Calculated properties

NaCaTi2SiO6(PO4) (space group C2) by r²SCAN, of the electrons alone, at long wavelengths => refr. index 1.994, birefringence magnitude 0.278
La3BS6 (space group Cmc21) by r²SCAN, of the electrons alone, at long wavelengths => refr. index 2.428, birefringence magnitude 0.085
triclinic Ti3Sc2Ca3O12 (space group No. 1) by r²SCAN, of the electrons alone, at long wavelengths => refr. index 2.256, birefringence magnitude 0.065
RbTaF6 (space group R-3) by r²SCAN, of the electrons alone, at long wavelengths => refr. index 1.457, birefringence magnitude 0.017
orthorhombic Cu2CsI3 (space group No. 63) by r²SCAN, of the electrons alone, at long wavelengths => refr. index 1.998, birefringence magnitude 0.111
hexagonal KNO3 (space group No. 194) by r²SCAN, of the electrons alone, at long wavelengths => refr. index 1.437, birefringence magnitude 0.161; vs measured: KNO3 (Pnma): refractive index 1.335 (at 589 nm, lower of two listed indices); KNO3 (niter, Pnma): size of the birefringence 0.172 (single crystal, at 589 nm)
rhombohedral Pb2SrNa2Te4 (space group No. 166) by r²SCAN, of the electrons alone, at long wavelengths => refr. index 2.864, birefringence magnitude 0.367
triclinic Te7O12F4 (space group No. 1) by r²SCAN, of the electrons alone, at long wavelengths => refr. index 2.019, birefringence magnitude 0.075
tetragonal BaLiCl3 (space group No. 140) by r²SCAN, of the electrons alone, at long wavelengths => refr. index 1.760, birefringence magnitude 0.039
cubic BN by r²SCAN, of the electrons alone, at long wavelengths => refr. index 2.110, birefringence magnitude 0.000; vs measured: refractive index 2.117 (zincblende, visible range); BN (hexagonal layered (hBN), P63/mmc): size of the birefringence 0.9 (single crystal, at 250 nm, optically negative, imaging spectroscopic ellipsometry)
orthorhombic Ta2SrO6 (space group No. 55) by r²SCAN, of the electrons alone, at long wavelengths => refr. index 2.091, birefringence magnitude 0.207
tetragonal TiCdCu2Te4 (space group No. 111) by r²SCAN, of the electrons alone => refr. index 2.810, birefringence magnitude 0.129
rhombohedral Os3RuSi4 (space group No. 146) by r²SCAN, of the electrons alone, at long wavelengths => refr. index 4.850, birefringence magnitude 0.111
ErSc3O6 (space group Ibca) by PBEsol, of the electrons alone, at long wavelengths => refr. index 2.122, birefringence magnitude 0.013
triclinic NbBiO4 (space group No. 2) by r²SCAN, of the electrons alone, at long wavelengths => refr. index 2.396, birefringence magnitude 0.121
monoclinic Sc3Li10TeBr17 (space group No. 10) by r²SCAN, of the electrons alone, at long wavelengths => refr. index 1.894, birefringence magnitude 0.065
rhombohedral K2CaC2O6 (space group No. 166) by HSE06, of the electrons alone, at long wavelengths => refr. index 1.538, birefringence magnitude 0.147; vs measured: refractive index 1.453 (at 589 nm, along c)
tetragonal MgCuCsS2 (space group No. 119) by r²SCAN, of the electrons alone, at long wavelengths => refr. index 2.125, birefringence magnitude 0.151
orthorhombic HgPbSeCl2 (space group No. 63) by r²SCAN, of the electrons alone, at long wavelengths => refr. index 2.487, birefringence magnitude 0.265
tetragonal AlAgGeSe4 (space group No. 82) by r²SCAN, of the electrons alone, at long wavelengths => refr. index 2.540, birefringence magnitude 0.034
rhombohedral Ba3TeO6 (space group No. 148) by r²SCAN, of the electrons alone, at long wavelengths => refr. index 1.924, birefringence magnitude 0.023
Na2MgSnS4 (space group I-42m) by r²SCAN, of the electrons alone, at long wavelengths => refr. index 1.928, birefringence magnitude 0.101
tetragonal BeNaP (space group No. 129) by r²SCAN, of the electrons alone => refr. index 2.580, birefringence magnitude 0.289
cubic Mg6SbAsN2 (space group No. 225) by r²SCAN, of the electrons alone, at long wavelengths => refr. index 3.073, birefringence magnitude 0.000